Computed values

Calculations on scheelite-type calcium selenate with DFT (PBE) yield a calculated electronic band gap of 2.88 eV.

Calculations on wurtzite zinc telluride (10-10) (d_slab = 11.1 Å) with PBE0@PBE yield a calculated electronic band gap of 3.27 eV. Measurements on ZnTe (P63mc) find a band gap of 2.3 eV (nanostructure, micro-photoluminescence of single nanowires at room temperature).

Calculations on fcc lithium (110) (d_slab = 9.2 Å) with DFT (PBEsol) yield a calculated electronic band gap of 0.00 eV. In the lab, bulk Li (bcc, Im-3m) shows a band gap of 0 eV (a metal, no gap).

With PBE0@PBE, we obtain for the (110) surface plane of silicon ditelluride (SiTe2) in I-42d (d_slab = 20.0 Å) a calculated electronic band gap of 2.17 eV.

Calculations on Zn5Se4Te in R3m with SCAN yield a calculated electronic band gap of 1.00 eV.

With PBE+D4, we obtain for KNa2SbS4 in I-42m a calculated electronic band gap of 1.76 eV.

Calculations on the (100) surface plane of iron diarsenide (FeAs2) in Pnnm (d_slab = 5.2 Å) with r2SCAN meta-GGA yield a calculated electronic band gap of 0.00 eV. In experiments on bulk FeAs2 (marcasite, Pnnm), the band gap is 0.2 eV (single crystal, electrical resistivity).

Calculations on 3C-gallium phosphide with GW (G0W0@PBE) yield a calculated electronic band gap of 1.99 eV. In experiments on it, the band gap is 2.2 eV (p-type).

With PW91, we obtain for a sheet of Ge2SSe in P21/m (2-layer) a calculated electronic band gap of 1.18 eV. When bulk Ge2SSe (alloy, Pnma) is measured, the band gap is 1.38 eV (polarised absorption and photoreflectance).

With DFT-LDA, we obtain for CrB-type calcium monosilicide (100) in Cmcm (d_slab = 13.5 Å) a calculated electronic band gap of 0.00 eV.

Calculations on In3AlP4 (010) in Cm (d_slab = 4.1 Å) with HSE06@PBE yield a calculated electronic band gap of 2.60 eV. In the lab, In3AlP4 (alloy, P63mc) shows a band gap of 2.05 eV (nanostructure, 300 K, cathodoluminescence).

With HSE06 hybrid DFT, we obtain for MgZnO2 (010) in C2/m (d_slab = 6.0 Å) a calculated electronic band gap of 2.57 eV. Experiment gives Mg0.5Zn0.5O (alloy) a band gap of 4.5 eV (film).

Calculations on FeTeS (010) in Pmn21 (d_slab = 19.4 Å) with r2SCAN meta-GGA (remark: doubtful) yield a calculated electronic band gap of 0.00 eV.

Calculations on Na2MgMn3O8 in R-3m with HSE03 yield a calculated electronic band gap of 2.78 eV.

Calculations on NbW3 (010) in Cmmm (d_slab = 9.0 Å) with DFT (PBEsol) yield a calculated electronic band gap of 0.00 eV.

Calculations on Ca2ZnN2 in I4/mmm with HSEsol yield a calculated electronic band gap of 1.63 eV. Measurements on Ca2ZnN2 (I4/mmm) find an optical gap of 1.6 eV (roughly, an indirect gap, at 300 K, by diffuse reflectance, on a polycrystal).

Calculations on a sheet of indium monoselenide (InSe) in R3m (1 monolayer) with PBE+D3(BJ) yield a calculated electronic band gap of 1.68 eV. In the lab, InSe (gamma, layered, R3m) shows an optical gap of 1.9 eV (few layers, 2 layers, photoluminescence).

With DFT (PBE), we obtain for HfZrN2 (001) in Pmmn (d_slab = 5.5 Å) a calculated electronic band gap of 0.00 eV.

With DFT (PBEsol), we obtain for Cu2AsBr (11-20) in P3m1 (d_slab = 8.9 Å) a calculated electronic band gap of 0.00 eV.

Calculations on Cd4SSe3 (010) in Cm (d_slab = 4.3 Å) with HSE06@PBE yield a calculated electronic band gap of 2.97 eV.

Calculations on a sheet of In4Se3S in Cm (1 monolayer) with r²SCAN+D3(BJ) yield a calculated electronic band gap of 2.09 eV.

Calculations on a sheet of W2Se3S in Cm (2-layer) with HSE06 hybrid DFT yield a calculated electronic band gap of 1.78 eV.

With DFT (PBEsol), we obtain for the (010) surface of La2GaAl2As in Imm2 (8.7 Å film) a calculated electronic band gap of 0.00 eV.

With PBE+D3(BJ), we obtain for CdZnSSe (11-20) in R3m (d_slab = 10.0 Å) a calculated electronic band gap of 1.66 eV. In experiments on Cd0.5Zn0.5S0.5Se0.5 (wurtzite, P63mc), the band gap is 2.43 eV (film, 300 K, optical transmission).